* (11-20) Co1 O2 Pt1 surface [R-3m], t_film = 7.0 Å: GGA-PBEsol density of states within about 0.2 eV of the Fermi energy 0.530 states/eV per atom
* CsRbI2 [R-3m]: revPBE (remark: doubtful: it includes the strain energy of another functional's geometry) E_f -1.8 eV/atom
* Zn2SSe [Pmc21], (010) surface, 6.7 Å film: PBE0@PBE ionization potential (IP) 6.7 eV
* Bi1 Sb3 Te6 [Cm], two-dimensional (2D) nanosheet, 2-layer: PBEsol+D3 CBM depth below vacuum 4.3 eV
* Cl1 P1 Pb1 Ta1 [P3m1], two-dimensional (2D) nanosheet, 3-layer: PBE+D3(BJ) avg. NN distance rNN 2.541 Å, thickness d from the bottommost to the topmost atom 24.97 Å, mean interlayer spacing ⟨d⟩ 9.516 Å
* Au1 Mn1 [Pm-3m]: GGA-PBEsol unit cell dimension a 3.138 Å [experimental value: a = 3.255 Å (β, CsCl type)]
* Fe1 Mn1 Ni2 [P4/mmm]: GGA-PBE elastic constant C12 46.39 GPa, elastic constant C13 144.2 GPa, elastic constant C33 234.1 GPa, elastic constant C44 107.5 GPa, maximum site-projected spin moment 3.385 μ_B, VRH Poisson's ratio 0.300
* Ru2N [R-3m], (11-20) surface, 5.4 Å film: GGA-PBEsol electron work function 5.7 eV
* Mo3 S1 Se7 W1 [Cm]: HSE06@PBE theoretical minimum vertical band gap 1.848 eV
* Co3 S1 Se1 Si2 [R3m], neutral Si antisite on the S site (Si_S), 28-atom host supercell: GGA-PBEsol density of states within about 0.4 eV of the Fermi energy 0.521 states/eV per atom
* MoCo2B4 [Immm], (001) surface, 18.6 Å film: GGA-PBE γ_surf 2.3 J/m²
* Br1 Cd1 I1, Se atom occupying a Br lattice site (Se_Br) in a sheet, in-plane biaxial strain ε = -0.8%, substitution fraction 1/12: PBEsol+D3 (remark: doubtful) electron work function 6.5 eV
* (10-10) Al1 N1 surface, t_film = 8.1 Å: GGA-PBEsol ionization potential (IP) 5.7 eV [experimental value: Al1 N1 (P63mc): ionisation energy = 9.5 eV (air-exposed epitaxial film, unchanged after sputter and anneal, synchrotron ARUPS)]
* (100) FeB-type HfSi surface, t_film = 3.5 Å: PW91 (remark: doubtful: it includes the strain energy of another functional's geometry) γ_surf 2.3 J/m²
* CsI3 [Pnma], (001) surface, 15.7 Å film: GGA-PBEsol CBM depth below vacuum 4.2 eV
* In4PAs3 [Pm]: MACE-MPA-0 (machine-learned potential) E_f -0.2 eV/atom
* (11-20) alpha-GeTe surface, t_film = 22.9 Å: optB86b-vdW (remark: doubtful: it includes the strain energy of another functional's geometry) γ_surf 0.5 J/m²
* Ge2SSe [Pmn21], neutral S-on-Se antisite, under +2.4% of biaxial strain in the (010) plane (on the ordered crystal's own axes), 32-atom cell: DFT-LDA theoretical width of the largest electronic gap close to EF 1.061 eV, theoretical HOMO-LUMO gap 1.061 eV [experimental value: undoped Ge2SSe (alloy, Pnma): band gap = 1.38 eV (polarised absorption and photoreflectance)]
* chalcopyrite MgSiAs2 [I-42d], neutral H interstitial, 32-atom cell, from the pure elements: GGA-PBE energy of formation 1.7 eV
* Mo4 S1 Se7, neutral vacant Mo site (Va_Mo) (next to 6 Se) in a sheet, 36-atom host supercell: HSE (remark: doubtful) CBM depth below vacuum 4.8 eV
* (100) C11b WSi2 surface, t_film = 6.5 Å: GGA-PBE electron work function 4.9 eV [experimental value: WSi2 (I4/mmm): work function = 4.7 eV (approximate mid-value of reported values)]
* (001) Ge surface, 7.1 Å thick hydrogen-passivated film: GGA-PBEsol film thickness t between the outermost non-hydrogen atom centers 5.590 Å, shortest distance between non-H atoms 2.441 Å
* Bi3 K2 Pb1 [R-3m]: DFT-LDA (remark: doubtful: it includes the strain energy of another functional's geometry) ΔE_mix vs. Fd-3m KBi2 and Fd-3m KPb2 3.784 meV/atom
* O2 Si1 [P6322], neutral vacant O site (Va_O) (site 2 of 2), 36-atom supercell, Si-rich conditions: r²SCAN energy of formation 1.2 eV